Computed values

hexagonal Ca1 O1 Te1 Zn1 (space group P6₃mc, No. 186) / SevenNet-0+D3(BJ) (machine-learned potential) / heat of formation -1.6 eV per atom
tetragonal Cu1 Rh2 Zn1 (space group I4̄m2, No. 119) / DFT (PBEsol) / lowest optical-branch frequency at the BZ center (negative for an imaginary mode) 144.2 cm⁻¹
NOF (space group P212121), at 4.5 GPa / DFT (LDA) (remark: doubtful: the cells may differ in a second way, such as a distortion that only some of them made, so their differences needn't come from the stated change) / theoretical lowest direct band-gap energy E_dir 2.605 eV
tetragonal Cl4 Cs1 Rb2 Tl1 (space group I4/mmm, No. 139) / r2SCAN+D3(BJ)-ATM / volume 36 Å³/atom
ZrFe4Au (space group F-43m), -1.5% biaxial strain in the (001) plane / EAM (force field) / volume 13 Å³/atom
BeHgCdSe3 (space group Imm2) / DFT (PBEsol) / heat of formation -0.5 eV per atom
cinnabar-type HgSe / DFT (r2SCAN) / volume 28 Å³/atom [measured: HgSe (F-43m): volume = 28.15 Å³/atom (diffraction)]
cubic Be1 Li1 P1 (space group F4̄3m, No. 216) / TASK / hole conductivity effective mass (directional harmonic mean) 0.288 m0
CdZn3SeTe3 (space group R3m) / DFT (r2SCAN) / hole conductivity effective mass (directional harmonic mean) 0.240 m0
KInTe2 (space group I-4m2) / DFT (PBEsol) / volume 36 Å³/atom [measured: KInTe2 (I4/mcm): volume = 33.78 Å³/atom (296 K, diffraction)]
trigonal Au1 Y3 Zn2 (space group P3̄m1, No. 164) / MACE-MPA-0 (machine-learned potential) / bulk modulus 64 GPa
AgMgBi (space group C2/m) / MS-PBEl / density of states within about 0.2 eV of the Fermi energy 0.170 states/eV per atom
Cd2Hg2Zn3Te7 (space group R3m) / PBEsol0+SOC / volume 31 Å³/atom
monoclinic C3 Mg2 (space group C2/m, No. 12), +1.5% biaxial strain in the (100) plane / DFT (r2SCAN) / theoretical lowest direct band-gap energy E_dir 2.388 eV
monoclinic As1 Cd1 P1 Sn1 (space group Cc, No. 9) / hybrid DFT (HSE06) / maximum phonon frequency at Γ (simulation cell) 338.3 cm⁻¹
tetragonal Co1 Y3 Zn2 (space group P4/mmm, No. 123) / hybrid DFT (HSE06) / magnetic moment 0.1 μ_B/atom
tetragonal La1 O1 Ti1 Y2 (space group P4/mmm, No. 123), on the lattice of LaY2ZrO / DFT (PBEsol) / magnetic moment 0.1 μ_B/atom
BaZrP2 (space group R-3m) / hybrid DFT (HSE06) / theoretical bandgap 0.0 eV
orthorhombic N4 Ti1 V2 Zr1 (space group Pmmm, No. 47) / DFT (PBEsol) / heat of formation -1.5 eV per atom
hexagonal Na3 P2 Sb1 Sr3 (space group P6̄2m, No. 189) / DFT (PBEsol) / average electron effective mass 0.19 m0
tetragonal C2 Si1 Ti1 (space group P4̄m2, No. 115), +0.8% uniaxial strain along [100] / DFT (PBEsol) / lowest optical-branch frequency at the BZ center (negative for an imaginary mode) 255.8 cm⁻¹ / mean κ_lat (T = 300 K) 82.40 W m⁻¹ K⁻¹ / basal-plane (⊥ c) lattice thermal conductivity at T = 300 K 98.65 W m⁻¹ K⁻¹ / c-axis lattice thermal conductivity at 300 K 49.89 W m⁻¹ K⁻¹ / mean phonon thermal conductivity κ_ph at 300 K, excluding phonon-isotope scattering 89.63 W m⁻¹ K⁻¹
rhombohedral Hf2 N2 Ti1 (space group R3̄m, No. 166) / rev-vdW-DF2 / theoretical bandgap 0.0 eV
tetragonal Ba3 Ni4 Si4 Sr1 (space group I4mm, No. 107) / MACE-MPA-0 (machine-learned potential) / bulk modulus 27 GPa
trigonal Ge1 Mg1 O6 Te1 (space group P312, No. 149) / SevenNet-l3i5+D3(BJ) (machine-learned potential) / heat of formation -1.7 eV per atom